## rhombohedral bismuth triiodide (R-3)
B3LYP results
remark: it relaxed far from the starting structure
calculated direct gap Eg^dir: 3.70 eV
experimental value: smallest direct gap 1.96 eV (single crystal, spectroscopic ellipsometry)

## β-cadmium tellurite
PBE results
calculated direct gap Eg^dir: 2.69 eV